First-principles data

tetragonal BFe2 in I4/mcm, No. 140 | hybrid DFT (HSE06) | density of states N(E) averaged over approximately EF ± 0.4 eV 0.308 states/eV per atom | DOS spin polarization near EF -23.36 % | largest atomic spin magnetic moment 2.951 μ_B [expt.: ordered moment 1.9 μB (tetragonal CuAl2-type, for Fe)]
(11-20)-oriented trigonal CMn6N2 surface in P-31m, No. 162, 9.4 Å film | DFT (PBEsol) | calculated bandgap 0.00 eV
SrCa5O6 in C2/m | hybrid DFT (HSE06) | a 5.956 Å | unit-cell edge length b 10.32 Å | lattice parameter c 5.951 Å | calculated density 3.700 g/cm^3 | mean distance to the closest neighbouring atom 2.380 Å | cell angle beta (conventional cell) 109.5 °
(101)-oriented tetragonal Hf4NbZn5 surface in P4/mmm, No. 123, 6.5 Å film | hybrid DFT (HSE06) | density of states N(E) averaged over approximately EF ± 0.2 eV 0.725 states/eV per atom
rhombohedral CZr2 in R-3m, No. 166 | DFT (r2SCAN) | volume per atom 17.3 Å^3/atom
tetragonal GeNi4Si in P4mm, No. 99, neutral silicon-site vacancy (V_Si), 24-atom cell, from the pure elements | TM (remark: doubtful: it includes the strain energy of another functional's geometry) | formation energy 3.69 eV
tetragonal Pt2Ta in I4/mmm, No. 139 | DFT (PBEsol) | lowest zone-centre optic mode frequency (negative when imaginary) 112.0 cm⁻¹
monoclinic CrN3NbW in Cm, No. 8, neutral chromium-on-niobium antisite (Cr_Nb), 24-atom cell | DFT (r2SCAN) | density of states N(E) averaged over approximately EF ± 0.4 eV 0.255 states/eV per atom | DOS spin polarization near EF 23.88 % | total spin magnetic moment of the cell 1.077 μ_B | largest atomic spin magnetic moment 3.106 μ_B
orthorhombic S6Se2VW3 in Imm2, No. 44, neutral sulfur-on-selenium antisite (S_Se), 24-atom cell, from the pure elements | DFT (r2SCAN) (remark: doubtful: it includes the strain energy of another functional's geometry) | formation energy -0.53 eV
(110)-oriented monoclinic AuLa2OP2 surface in C2/m, No. 12, 4.0 Å film | DFT (r2SCAN) | valence band maximum below the vacuum level 4.20 eV
Gadox (Gd2O2S), (11-20)-oriented surface, 3.8 Å film | hybrid DFT (HSE06) | calculated bandgap 3.61 eV [expt.: bulk Gd2O2S (P-3m1): optical gap 4.6 eV (roughly, at an unstated temperature)]
tetragonal HfNi2Si2 in I4/mmm, No. 139, bismuth-for-nickel substitution (Bi_Ni), 1 in 10 | r²SCAN+rVV10 | density of states N(E) averaged over approximately EF ± 0.4 eV 0.388 states/eV per atom
monoclinic BiFO2Pb in P2_1/m, No. 11 | r²SCAN+rVV10 | effective mass of electrons 0.60 m0
(101)-oriented tetragonal Ta4TiW5 surface in P4/mmm, No. 123, 9.4 Å film | DFT (r2SCAN) | mean distance to the closest neighbouring atom 2.671 Å | slab thickness d between the centres of the outermost atoms 8.564 Å | minimum distance between any two atoms 2.515 Å
(11-20)-oriented hexagonal C2GeSZr4 surface in P-6m2, No. 187, 5.0 Å film | DFT (r2SCAN) | work function Φ 3.20 eV
MgZn3O4, (100) film, about 11 Å thick, with Sn for the outermost Zn | hybrid DFT (HSE06) | calculated bandgap 2.30 eV
orthorhombic Al3CuFe3Mn in Imm2, No. 44 | DFT (PBEsol) | calculated density 6.564 g/cm^3 | mean distance to the closest neighbouring atom 2.415 Å | average nearest-neighbor distance around Mn (CN = 14) 2.630 Å | average nearest-neighbor distance around Cu (CN = 14) 2.631 Å
(110)-oriented cubic CuPtSb surface in F-43m, No. 216, 8.6 Å film | DFT (r2SCAN) | work function Φ 4.93 eV
tetragonal Fe2Ge3 in P-4c2, No. 116, silicon-for-germanium substitution (Si_Ge) (5-fold site), 1 in 24 | hybrid DFT (HSE06) | substitution energy E_sub -0.47 eV
monoclinic Cu2H2NaO10Se2 in C2/m, No. 12, neutral hydrogen-site vacancy (V_H), 34-atom cell | revPBE0 (remark: doubtful) | calculated largest spacing between adjacent energy levels near the Fermi level 1.272 eV
tetragonal AlTi2 in I4/mmm, No. 139, zinc-for-aluminum substitution (Zn_Al), 1 in 9 | DFT (r2SCAN) | a 3.162 Å | lattice parameter c 9.921 Å | mean dopant-site bond length (CN = 8) 2.764 Å | lattice volume change on a per-atom basis -0.280 %
FeN2Sr, (110)-oriented film, about 9 Å thick (on the ordered crystal's own axes) | DFT (PBEsol) | calculated bandgap 0.00 eV
trigonal La2O3Y in P-3m1, No. 164, neutral yttrium-on-lanthanum antisite (Y_La), 24-atom cell | BEEF-vdW | density of states N(E) averaged over approximately EF ± 0.4 eV 0.443 states/eV per atom
(010)-oriented monoclinic Al4IrRh surface in C2/m, No. 12, 7.1 Å film | optB88-vdW | work function Φ 4.70 eV
orthorhombic CdN2Si in Pna2_1, No. 33 | DFT (LDA) (remark: doubtful: it includes the strain energy of another functional's geometry) | formation energy -0.86 eV atom⁻¹
InAl2GaBP5 in Cm | DFT (PBEsol) | calculated density 3.433 g/cm^3 | mean distance to the closest neighbouring atom 2.266 Å | a 31.50 Å | unit-cell edge length b 3.797 Å | lattice parameter c 6.554 Å | cell angle beta (conventional cell) 94.07 °
trigonal Cd3MgSTe3 in P3m1, No. 156 | optB86b-vdW | hole effective mass mh* harmonically averaged over directions 0.227 m0
inverse spinel Mg2O4Ti in Imma, No. 74, neutral magnesium-on-titanium antisite (Mg_Ti), 28-atom cell | DFT (r2SCAN) | total spin magnetic moment of the cell 2 μ_B | largest atomic spin magnetic moment 0.303 μ_B
HfZrVS6 in R3 | PBEsol+DMFT | calculated bandgap 0.00 eV
monoclinic As2PSb3Sc6 in C2/m, No. 12 | DFT (r2SCAN) | average nearest-neighbor distance around As (CN = 6) 2.752 Å | average nearest-neighbor distance around P (CN = 6) 2.706 Å
orthorhombic CN5Ta6 in Amm2, No. 38 | PET-MAD-S 1.6 (machine-learned potential) | volume per atom 11.6 Å^3/atom
trigonal La2Pd6Sn in P-3, No. 147, neutral interstitial palladium (Pd_i), 27-atom cell, from the pure elements | PET-MAD-S 1.6 (machine-learned potential) | formation energy 0.64 eV